First-principles data

Compound	Space group	Case	expt.	Functional	Computed band gap [eV]
Ag3NaO32Ta12	P222	-	-	DFT-HSE06	3.79
La7MoO48Sb8Ti8	P312	-	-	r2SCANh	2.33
CdLi2S4Sn	Pmn2_1	start: r²SCAN	band gap 3.26 eV (powder, diffuse reflectance)	GW (G0W0@r2SCAN)	3.76
O16P4RuY3	P1	-	-	DFT-HSE06	3.00
I2LiO4Sb3	Amm2	-	-	r2SCAN+rVV10	1.72
SrLaGa4	P6/mmm	-	-	DFT-r2SCAN	0.00
Ag2Se2Sr	P-3m1	-	-	DD-RSH-CAM with spin-orbit coupling	1.76
C64O64Ru15Zn	C2/m	-	-	DFT-HSE06	2.80
ε-FeSi-type NiSi	-	-	NiSi (Pnma): band gap 0 eV (a metal, no gap)	DFT-HSE06	0.00
IrP2	P2_1/c	-	optical gap 1.0 eV (arsenopyrite, powder, 295 K, approximate, diffuse reflectance)	DFT-HSE06	1.20
Li2MgCdP2	P-4m2	-	-	HSE06+D3	1.99
cubic GeTe	Fm-3m	-	GeTe (R3m): optical gap 0.5 eV	r2SCAN+rVV10	0.12
kotoite-type B2Mg3O6	-	-	-	GW (G0W0@r2SCAN)	8.93
K16S16Se8Si7Sn	Cm	-	-	DFT-HSE06	3.30
Bi2Ti4Zn	I4/mcm	-	-	r2SCAN+rVV10	0.00
Ba3Mo2O7	I4/mmm	-	-	DFT-r2SCAN	0.23